DFT results

At the PBEsol+DMFT level, Co2AlSi (P4/mmm) shows a largest paramagnetic-state d-shell local moment at long times of 0.299 μ_B, a maximum instantaneous local moment of a d shell of 1.322 μ_B and a quasiparticle mass renormalization of 1.589.
At the GGA-PBEsol level, monoclinic ordered Hf0.5Zr0.5O2 (Pc) ((001) plane strained biaxially by +1%) shows a strain energy of 2.934 meV per atom and a ⟨σ∥⟩ (tension positive) of 4.223 GPa.
At the PET-MAD-S 1.6 (machine-learned potential) level, body-centered cubic Nb (uniaxial strain ∥ [001]: +0.75%) shows an average volume per atom of 18.3 Å³ per atom. As measured, unstrained Nb (Im-3m) has a volume of 17.98 Å³/atom (diffraction).
At the r²SCAN level, orthorhombic Rb2PdOSe (Imm2) (remark: doubtful: differences from other cells or methods may come from unequal k-meshes, smearings or other settings) shows an average high-frequency dielectric constant of 4.959.